TiPd<sub>2</sub>Cu<sub>2</sub> [C2/m]
functional: r2SCAN
interband imaginary permittivity ε″ at 0.5 eV: 28
interband imaginary permittivity ε″ at 0.75 eV: 23
interband imaginary permittivity ε″ at 1 eV: 24
interband imaginary permittivity ε″ at 1.25 eV: 29
interband imaginary permittivity ε″ at 1.5 eV: 33
interband imaginary permittivity ε″ at 2 eV: 25

Bi<sub>2</sub>Cu<sub>2</sub>O<sub>2</sub>SeS [P4mm]
functional: r2SCAN shifted to the HSE06 gap
theoretical onset–gap separation (E<sub>onset</sub> − E<sub>gap</sub>): 0.17 eV
direct absorption onset at α = 10 μm⁻¹: 2.31 eV
α at 589 nm (direct transitions only): 4.9 per μm
theoretical maximum power conversion efficiency of a 0.5 μm thick solar cell from direct absorption: 27.6 %

Er<sub>4</sub>Ir<sub>7</sub>Ge<sub>6</sub> [Im-3m]
functional: r2SCAN
R(450 nm): 50 %
R(550 nm): 50 %
R(633 nm): 47 %
R(650 nm): 46 %

Nb8W [I4/mmm]
functional: r2SCAN
real part of the relative permittivity at 633 nm: -2.3
imaginary part of the dielectric function at 633 nm: 21

Bi<sub>2</sub>MgO<sub>5</sub> [Cmcm]
functional: r2SCAN
reflectance dip wavelength: 600 nm
minimum reflectance of the dip: 9 %

MnGeOS [Pbca]
functional: r2SCAN
manganese 3d occupation number per atom: 5.3
centre of gravity of the occupied Mn 3d states with respect to the top of the valence band: -3.05 eV
germanium 4s occupation number per atom: 1.4
centre of gravity of the occupied Ge 4s states with respect to the top of the valence band: -6.97 eV
germanium 4p occupation number per atom: 1.5
centre of gravity of the occupied Ge 4p states with respect to the top of the valence band: -4.37 eV

Rh4PtB2 [Ima2]
functional: r2SCAN
rhodium 4d occupation number per atom: 8.2
centre of gravity of the occupied Rh 4d states with respect to the Fermi energy: -2.89 eV
platinum 5d occupation number per atom: 8.9
centre of gravity of the occupied Pt 5d states with respect to the Fermi energy: -3.51 eV
boron 2p occupation number per atom: 2.3
centre of gravity of the occupied B 2p states with respect to the Fermi energy: -5.04 eV

NiTe2O5 [Pnma]
functional: r2SCAN+U
T<sub>N</sub>: 18 K
T<sub>MF</sub>: 25 K
Curie–Weiss temperature: -9.0 K
bandwidth of the spin-wave dispersion: 9.1 meV
spin-wave velocity along the fastest direction: 2.4 km/s
experiment: Néel temperature = 30 K

Sr<sub>2</sub>NiCuN [P4/mmm]
functional: r2SCAN
remark: metallic, and in good metals electrons carry most of the heat
Pugh's ratio B/G: 1.91
longitudinal wave speed c<sub>L</sub>: 4.65 km/s
S-wave velocity V<sub>S</sub>: 2.58 km/s
Debye velocity: 2.88 km/s
Debye temperature: 314 K
κ<sub>L</sub>,min: 0.73 W/m-K

Cu<sub>3</sub>NiSe<sub>4</sub> [P-43m]
functional: r2SCAN
copper 3d occupation number per atom: 9.6
centre of gravity of the occupied Cu 3d states with respect to the Fermi energy: -2.56 eV
nickel 3d occupation number per atom: 8.6
centre of gravity of the occupied Ni 3d states with respect to the Fermi energy: -2.29 eV
selenium 4p occupation number per atom: 4.7
centre of gravity of the occupied Se 4p states with respect to the Fermi energy: -3.38 eV

Cs<sub>2</sub>TlPu<sub>3</sub>O<sub>12</sub> [C2/m]
functional: r2SCAN+U
total spin mag. moment incl. SO coupling: 4.64 μB per formula unit

Tl2Sn3Te4 [C2/m]
functional: r2SCAN+rVV10
D(E<sub>F</sub>) with spin-orbit interaction: 0.03 per eV per atom

ErHCl [R-3m]
functional: r2SCAN+rVV10
formation energy: -1.70 eV atom⁻¹

FeTa<sub>2</sub>Se<sub>4</sub> [C2/m]
functional: r2SCAN
Fe 3d projected DOS at the Fermi level (states/eV per Fe atom): 0.25
Ta 5d projected DOS at the Fermi level (states/eV per Ta atom): 0.61
Se 4p projected DOS at the Fermi level (states/eV per Se atom): 0.083

Y<sub>3</sub>Pt<sub>2</sub>Si<sub>2</sub> [Cmcm]
functional: r2SCAN
CIELAB lightness L*: 76
redness (a*): -1
b* coordinate in CIELAB colour space: 11
C*<sub>ab</sub>: 11

BaSr<sub>2</sub>Sc<sub>2</sub>O<sub>6</sub> [I4/mmm]
functional: r2SCAN
Pugh's ratio B/G: 2.25
longitudinal wave speed c<sub>L</sub>: 6.01 km/s
S-wave velocity V<sub>S</sub>: 3.17 km/s
Debye velocity: 3.55 km/s
Debye temperature: 421 K
κ<sub>L</sub>,min: 1.1 W/m-K

Ba<sub>2</sub>Pt<sub>4</sub>InSb<sub>3</sub> [P-4m2]
functional: r2SCAN
interband imaginary permittivity ε″ at 3 eV: 7.7
interband imaginary permittivity ε″ at 5 eV: 7.3

barićite (Mg<sub>3</sub>(PO<sub>4</sub>)<sub>2</sub>·8H<sub>2</sub>O)
functional: r2SCAN+rVV10 shifted to the HSE06 gap
index of refraction at 589 nm along a principal axis tilted 15° from a: 1.54
refractive index along the b axis at 589 nm: 1.56
index of refraction at 589 nm for light polarized 30° from the c-axis: 1.57
experiment: refractive index = 1.52 (bobierrite, at 589 nm, middle principal value)

Hf<sub>2</sub>ZrGeO<sub>8</sub> [I-42m]
functional: r2SCAN
stiffness matrix element C<sub>11</sub>: 387 GPa
stiffness matrix element C<sub>12</sub>: 221 GPa
stiffness matrix element C<sub>13</sub>: 120 GPa
stiffness matrix element C<sub>33</sub>: 346 GPa
stiffness matrix element C<sub>44</sub>: 10.3 GPa
stiffness matrix element C<sub>66</sub>: 95.5 GPa

V<sub>6</sub>GeP [Pm-3]
functional: r2SCAN
vanadium 3d occupation number per atom: 4.1
centre of gravity of the occupied V 3d states with respect to the Fermi energy: -1.52 eV
germanium 4s occupation number per atom: 1.3
centre of gravity of the occupied Ge 4s states with respect to the Fermi energy: -9.77 eV
germanium 4p occupation number per atom: 3.3
centre of gravity of the occupied Ge 4p states with respect to the Fermi energy: -3.62 eV

C<sub>4</sub>H<sub>4</sub>N<sub>6</sub>O<sub>2</sub> [P2<sub>1</sub>/c]
functional: r2SCAN+rVV10
mean Bader charge on carbon atoms: 1.38 e
mean Bader charge on hydrogen atoms: 0.51 e
mean Bader charge on oxygen atoms: -1.25 e
mean Bader charge on nitrogen atoms: -0.84 e

MgS2O7 [P-1]
functional: r2SCAN
stiffness matrix element C<sub>11</sub>: 91.4 GPa
stiffness matrix element C<sub>12</sub>: 24.1 GPa
stiffness matrix element C<sub>13</sub>: 23.7 GPa
stiffness matrix element C<sub>22</sub>: 70.3 GPa
stiffness matrix element C<sub>23</sub>: 33.8 GPa
stiffness matrix element C<sub>33</sub>: 62.6 GPa

Sr<sub>2</sub>Ni<sub>5</sub>Ga<sub>4</sub> [Fmmm]
functional: r2SCAN
hyperbolic bandwidth: 0.00 eV
mean ε2 over 800–2500 nm (interband only, no Drude term): 42

HoIrSi [Pnma]
functional: r2SCAN
shear modulus μ: 82.3 GPa
modulus of elasticity: 210 GPa
Poisson's ratio σ: 0.28
density: 12.1 g/cm^3
bulk modulus (K): 159 GPa
universal anisotropic index: 0.59